We ran HSE06@PBE on monoclinic Ge2SSe (P21/m, monoclinic) ((001)-plane biaxial strain: +2.4%) and found that its theoretical band gap is 1.7 eV. Experimentally, unstrained Ge2SSe (alloy, Pnma) has a band gap of 1.28 eV (optical absorption).
When monoclinic AlGa3In2P6 (Cm, monoclinic) is calculated with GFN1-xTB (tight binding) (remark: without LO-TO splitting), the highest zone-center phonon is 385 cm⁻¹.
We ran PBE+D3 on rhombohedral Al2AsP (R3m, rhombohedral) and found that its hole mass (harmonic mean over directions) is 0.278 m_e, its shear modulus (Hill average) is 43.16 GPa, its Young's modulus (Hill average) is 108.8 GPa, its elastic constant C11 is 141.3 GPa and its elastic constant C12 is 47.09 GPa.
When CoPtSSe (P-6m2) is calculated with DFT (r2SCAN) (remark: not the ground state), the magnetic moment is 0.4 μB per atom.
We ran DFT (LDA) on tetragonal Co3Zr2Ba2O8 (I4/mmm, tetragonal) and found that its magnetic moment is 0.2 μB per atom.
We ran MACE-MPA-0 (machine-learned potential) on monoclinic TaVO4 (P21, monoclinic) and found that its bulk modulus is 188 GPa.
We ran RPBE on Ta2O5 (Cmmm) (started as Cmmm) and found that its formation energy is -2.7 eV per atom. As measured, Ta2O5 (phase not stated) has a formation enthalpy of -2090 kJ/mol (298 K).
When cubic InAs (F-43m, cubic) ((001)-plane biaxial strain: -2%) is calculated with SevenNet-l3i5+D3(BJ) (machine-learned potential), the energy relative to the unstrained cell is 4.745 meV/atom and the mean in-plane stress, positive in tension is -1.342 GPa.
We ran PBE+U on cubic Zn4PdRu12Eu6 (Im-3m, cubic) and found that its magnetic moment is 1.5 μB per atom.
When monoclinic Nb2Zr3O10 (C2/m, monoclinic) (-2.4% [100] uniaxial strain) is calculated with DFT-PBEsol (remark: doubtful: the average over energy may be far from the value at the Fermi level itself, and can even change the other way), the density of states within about 0.4 eV of the Fermi level is 0.482 states/eV per atom.
We ran DFT-PBE on orthorhombic In16Co7Dy2 (Cmmm, orthorhombic) and found that its volume is 20 Å³ per atom.
When rhombohedral Pb3Ba (R-3m, rhombohedral) (+1.5% [0001]/[11-20] shear strain) is calculated with DFT-PBE, the density of states within about 0.4 eV of the Fermi level is 0.538 states/eV per atom, the energy relative to the unstrained cell is 0.413 meV/atom and the shear stress is 0.253 GPa.
We ran DFT (r2SCAN) on RuPtNiSi6 (P3m1) and found that its density of states within about 0.2 eV of the Fermi level is 0.233 states/eV per atom.
When monoclinic Nb5TaZrN7 (Cm, monoclinic) is calculated with MACE-MPA-0 (machine-learned potential), the formation energy is -1.1 eV per atom.
When rhombohedral SnHg5 (R32, rhombohedral) is calculated with optB88-vdW (remark: doubtful: it includes the strain energy of another functional's geometry), the formation energy is -0.1 eV per atom.
When orthorhombic SnSi2O6 (C222, orthorhombic) is calculated with hybrid DFT (HSE06), the theoretical smallest direct gap is 5.162 eV.
We ran DFT (LDA) on ZrHfN2 (P4/mmm) and found that its density of states within about 0.2 eV of the Fermi level is 0.300 states/eV per atom and its mean Fermi velocity is 10.44 10⁵ m/s.
When monoclinic In2Pd (C2/m, monoclinic) (at the lattice parameters of AgIn2) is calculated with DFT-PBEsol, the mean distance to the nearest neighbour is 2.982 Å and the mean distance from the Pd site to its 12 nearest neighbours is 3.105 Å.
When hexagonal Bi3Ag4Sb (P-6m2, hexagonal) is calculated with DFT-PBEsol, the density is 10.07 g/cm³, the mean distance to the nearest neighbour is 2.848 Å, the lattice constant a is 4.498 Å, the lattice constant c is 11.11 Å and the mean distance from the Ag site to its 8 nearest neighbours is 2.903 Å.
We ran revTPSS on tetragonal Hf5CN4 (I4/m, tetragonal) and found that its density of states at the Fermi level is 0.245 states/eV per atom.
We ran SevenNet-0+D3(BJ) (machine-learned potential) on rhombohedral LuRbSe2 (R-3m, rhombohedral) (+3% [0001] uniaxial strain) (remark: without LO-TO splitting) and found that its highest zone-center phonon is 165 cm⁻¹.
We ran PBE+D3(BJ) on SnSSe (P-3m1) (+1.5% biaxial strain in the (0001) plane, other dimensions held) and found that its electron effective mass is 0.33 electron masses.
We ran DFT-PBEsol on SnSi3 (Fmm2) (+0.75% biaxial strain in the (010) plane) and found that its energy relative to the unstrained cell is 1.028 meV/atom and its mean in-plane stress, positive in tension is 0.940 GPa.
We ran DFT-PBEsol on monoclinic In2AgNaS4 (C2/m, monoclinic) and found that its shortest distance from Na to its first shell of neighbours is 2.796 Å and its longest distance from Na to its first shell of neighbours is 2.869 Å.
We ran DFT (r2SCAN) on δ-MoN (P63mc, hexagonal) (+1% biaxial (0001) strain at constant perpendicular cell length) and found that its theoretical band gap is 0.0 eV. Experiment gives unstrained MoN (hexagonal, ordered, P63mc) a band gap of 0 eV (a metal, no gap).
When trigonal Ga4PAsSb2 (P3m1, trigonal) is calculated with DFT-PBEsol, the shear modulus (Hill average) is 34.25 GPa, the Young's modulus (Hill average) is 86.41 GPa, the elastic constant C11 is 107.9 GPa, the elastic constant C12 is 41.70 GPa, the elastic constant C13 is 27.23 GPa and the elastic constant C33 is 135.8 GPa.
When orthorhombic ZrPbO3 (Amm2, orthorhombic) (+2% [010] uniaxial strain) is calculated with PET-OMat-S (machine-learned potential), the energy relative to the unstrained cell is 3.149 meV/atom and the uniaxial stress, positive in tension is 3.339 GPa.
When vacancy-ordered double perovskite SnCs2Cl6 (Fm-3m, cubic) (+2.4% [001] uniaxial strain) is calculated with DFT-PBEsol (remark: doubtful), the hole mass (harmonic mean over directions) is 1.646 m_e.
We ran DFT-PBE on monoclinic Al3YN4 (Pm, monoclinic) and found that its mean distance from the Y site to its 4 nearest neighbours is 2.202 Å.
We ran DFT (r2SCAN) on monoclinic Mg5PbS3Se3 (Cm, monoclinic) (at 2 GPa) and found that its lattice constant a is 14.88 Å, its lattice constant b is 4.127 Å, its lattice constant c is 9.978 Å, its density is 3.648 g/cm³, its mean distance to the nearest neighbour is 2.476 Å and its shortest distance from Se to its first shell of neighbours is 2.505 Å.
When monoclinic Sn3SiO8 (C2/m, monoclinic) is calculated with DFT-PBE, the electron effective mass is 0.21 electron masses.
When TiPt3Si4 (Pm) is calculated with PET-MAD-S 1.6 (machine-learned potential), the shear modulus (Hill average) is 62.76 GPa, the Young's modulus (Hill average) is 165.5 GPa, the Poisson's ratio (Hill average) is 0.319, the longitudinal speed of sound in a polycrystal is 4.814 km/s, the transverse speed of sound in a polycrystal is 2.484 km/s and the elastic Debye temperature is 334.2 K.